DFT results

With PBEsol, we obtain for a 2D sheet of W4SeS7 (remark: doubtful) an ionization potential of 5.75 eV.
With LDA, we obtain for MgP2SnS6 (C2) a hole mass (harmonic mean over directions) of 0.939 m_e.
Calculations on the (11-20) face of wurtzite aluminum phosphide (P63mc) (3.9 Å thin film) with WC yield an electron affinity of 3.90 eV.
Calculations on a neutral nitrogen vacancy (V_N) (site 2 of 2) in Ge4N4OS (Cm) (30-atom simulation cell, with respect to the elemental phases) with PBE+D3(BJ) (remark: doubtful: it includes the strain energy of another functional's geometry) yield a formation energy of 2.49 eV.
Calculations on a neutral lithium interstitial (Li_i) in GeSi7 (C2/m) (32-atom cell, Si-rich growth conditions) with PBEsol (remark: doubtful: it includes the strain energy of another functional's geometry) yield a formation energy of 0.07 eV.
Calculations on the (11-20) face of PbZnSSe (P3m1) (5.9 Å thin film) with HSE06 (remark: doubtful: the cells may differ in a second way, such as a distortion that only some of them made, so their differences needn't come from the stated change) yield an ionization potential of 5.66 eV.
With r²SCAN, we obtain for face-centered cubic ruthenium a density of states within about 0.4 eV of the Fermi level of 1.082 states/eV per atom.
With PBEsol, we obtain for substitutional phosphorus on the oxygen site (P_O) (4-fold site) in M'-yttrium tantalate (dopant: P, 12.5%) (remark: doubtful) a net spin moment of the cell of 0.200 μB and a largest spin moment on one atom of 0.054 μB.
With HSEsol, we obtain for the (0 0 1) face of clinoenstatite-type magnesium metagermanate (7.7 Å thin film) (remark: doubtful: the cells may differ in a second way, such as a distortion that only some of them made, so their differences needn't come from the stated change) a calculated smallest direct gap of 3.416 eV. As measured, bulk MgGeO3 (Pbca) has an optical gap of 5.68 eV (polycrystal, 295 K, diffuse reflectance).
With PBE, we obtain for W4S5Te3 (P3m1) a calculated gap between filled and empty levels of 0.000 eV.
With r²SCAN+rVV10, we obtain for rock-salt PbTe (Fm-3m) a bulk modulus of 45 GPa. As measured, it has a bulk modulus of 45.6 GPa (rock salt, 0 K, ultrasonic wave velocity in single crystal).
Calculations on the (11-20) surface of NiAs-type PtSn (P63/mmc) (8.2 Å film) with PBEsol yield a mean distance to the nearest neighbour of 2.673 Å, a distance between the film's outermost nuclei of 6.316 Å and a shortest distance between two atoms of 2.644 Å.